Computed values

crystal & symmetry & case & method & remark & result & observed \\
\hline
rhombohedral ordered Mg0.4Cd0.2Zn0.4O & R-3m & +1.5% strain along [1-100], no Poisson relaxation & PET-MAD-S 1.6 (machine-learned potential) & - & energy relative to the unstrained cell 1.958 meV/atom; uniaxial stress, positive in tension 4.029 GPa & - \\
tetragonal intermetallic Cu2Al & I4/mmm & - & SevenNet-0 (machine-learned potential) & - & lowest optical phonon at the zone centre (negative if imaginary) 160.1 cm⁻¹ & - \\
zinc-blende GaN & F-43m & -1% biaxial strain in the (110) plane & GFN1-xTB (tight binding) & - & energy relative to the unstrained cell 1.650 meV/atom; mean in-plane stress, positive in tension -2.078 GPa & - \\
orthorhombic sodium cyanide & Pnma & - & GGA-PBEsol & - & calculated smallest direct gap 5.828 eV & - \\
Ga3Al2P4As & R3m & - & GGA-PBEsol & - & formation energy -0.44 eV/atom & - \\
tetragonal Mn3Ge (manganese germanide) & I4/mmm & +0.5% equibiaxial strain in (100) & GGA-PBEsol & not the ground state & volume 11.6 Å³/atom & - \\
tetragonal ordered Au2Te0.5Se0.5 & P4mm & - & vdW-DF3-opt1 & - & formation energy 0.08 eV/atom & - \\
γ-germanium(II) telluride & Pnma & - & r2SCAN+rVV10 & doubtful: a label or description may not fit the structure that was computed; without LO-TO splitting & highest zone-center phonon 155 cm-1 & GeTe (rhombohedral, R3m): highest zone-centre phonon = 140 cm⁻¹ (A1 mode, Raman) \\
Y2SbSe & P4/mmm & - & MACE-MPA-0 (machine-learned potential) & without LO-TO splitting & highest zone-center phonon 178 cm-1 & - \\
rhombohedral B2AsSb & R3m & +2.4% equibiaxial strain in (0001) & PBEsol on HSE06 bands with spin–orbit coupling & doubtful & hole mobility at 300 K (mean over directions) 2721 cm²/(V s); hole mobility at 300 K (normal to the strained plane) 1261 cm²/(V s) & - \\
tetragonal RbSrSb (rubidium strontium antimonide) & P4/nmm & - & GGA-PBEsol & - & electron effective mass 0.21 m_e & - \\
triclinic intermetallic NbWMo4 & P-1 & - & r2SCAN+SOC & - & volume 16.0 Å³/atom & - \\
tetragonal ordered Ge0.5Si0.5C & P-4m2 & +1% equibiaxial strain in (001) & r²SCAN & - & strain normal to the (001) plane -0.677 % & - \\
orthorhombic ZnGa2SiAs2P2 & Fmm2 & - & SCAN+rVV10 & - & energy of mixing from ZnGa2SiAs4 and ZnGa2SiP4 in the I-42m structure 8.533 meV/atom & - \\
monoclinic PTeSe & C2/m & - & r²SCAN & - & formation energy 0.11 eV/atom & - \\
orthorhombic Pd2B (palladium boride) & Pnnm & - & SCAN & - & calculated band gap 0.00 eV & - \\
rhombohedral ordered Mg0.4Zn0.6S0.2Te0.8 & R3m & - & r²SCAN & - & hole mass (harmonic mean over directions) 0.329 m_e & - \\
rhombohedral NaAlS2 (sodium aluminum sulfide) & R3m & - & GGA-PBEsol & without LO-TO splitting & highest zone-center phonon 443 cm-1 & - \\
orthorhombic tin(IV) oxide & Pmn2_1 & - & r²SCAN & - & volume 11.3 Å³/atom & SnO2 (P42/mnm): volume = 11.92 Å³/atom (diffraction) \\
trigonal TiTaGaC (titanium tantalum gallium carbide) & P-3m1 & +1.5% equibiaxial strain in (0001) & HISS & - & volume 13.9 Å³/atom & - \\
monoclinic Rb2Li2SnO4 (rubidium lithium tin oxide) & C2/m & - & r²SCAN & - & lowest optical phonon at the zone centre (negative if imaginary) 63.13 cm⁻¹; mean electronic relative permittivity 3.310; long-wavelength refractive index (mean over directions) 1.819 & - \\
Y2ScAg & P4mm & - & r²SCAN & - & density of states within about 0.2 eV of the Fermi level 1.476 states/eV per atom; mean Fermi velocity 2.312 10⁵ m/s; Drude plasma energy (mean over directions) 3.196 eV; Drude plasma energy (in the basal plane) 3.612 eV; Drude plasma energy (along c) 2.134 eV; resistivity times mean free path, ρλ (mean over directions) 13.70 10⁻¹⁶ Ω m² & - \\
tetragonal intermetallic LuY3Ag2 & P4/mmm & - & AM05 & - & volume 25.3 Å³/atom & - \\
lonsdaleite-type elemental tin & - & -1.5% equibiaxial strain in (0001) & r²SCAN & - & density of states within about 0.2 eV of the Fermi level 0.029 states/eV per atom; energy relative to the unstrained cell 4.999 meV/atom; mean in-plane stress, positive in tension -1.575 GPa & - \\